Computed values

When MgO3Zn2 [Cmc2_1] is calculated with HSE06, the calculated band gap is 3.14 eV. In experiments on MgO3Zn2 (alloy, P63mc), the band gap is 3.99 eV (film, optical transmission).
We ran HSEsol on Cu8Mn [I4/mmm] (fixed MnPt8 cell) and found that its calculated band gap is 0.00 eV.
When CsIrTe2 [R-3m] (+1.5% uniaxial strain along [0001]) is calculated with WC, the calculated band gap is 0.74 eV.
We ran GLLB-SC on wurtzite AlN [P63mc] (-2.4% biaxial strain in the (11-20) plane) and found that its calculated band gap is 6.72 eV. Measurements on unstrained AlN (wurtzite, P63mc) find a band gap of 6.3 eV (298 K).